Simulation summary

Formula & Method & Volume per atom [Å3/atom] & measured \\
\hline
chalcopyrite copper aluminum diselenide & r2SCAN meta-GGA & 21.6 & volume 21.54 Å³/atom (diffraction) \\